GW (G0W0 from PBE) run on ordered CuGa0.5Al0.5O2 (#10), at 10 GPa finished: calculated Eg^dir = 2.698 eV
PBE run on In4N3Sb (#156) finished: ρ_calc = 6.334 g/cm³, ⟨dNN⟩ = 2.269 Å, cell length a = 3.514 Å, lattice constant c = 15.27 Å, average of the 4 shortest interatomic distances from the N site = 2.175 Å
mBJ run on Ti2N2O (#36), +1.2% shear strain between [100] and [001] (remark: doubtful) finished: hole effective mass mh* harmonically averaged over directions = 2.259 m_e
LDA (VWN) run on Zr3CN (R3c), +3% biaxial strain in the (0001) plane finished: N(E) within ~0.2 eV of EF = 0.781 states/eV per atom
MACE-MPA-0 (machine-learned potential) run on InGa2BN4 (#6) finished: atomic volume = 11 Å^3/atom
r2SCAN+rVV10 run on CoPd (P-6m2), on the lattice of CoFe finished: net spin moment = 1.1 μB/atom; vs experiment: unstrained CoPd (alloy, Fm-3m): saturation moment per atom 1.165 μB (magnetic induction)
HSE06 run on NaNbO3 (Pm-3m) finished: calculated VBM–CBM gap = 3.0 eV; vs experiment: band gap 3.29 eV (cubic perovskite)
LAK run on ordered Sc0.5Ga0.5N (#166) finished: atomic volume = 11 Å^3/atom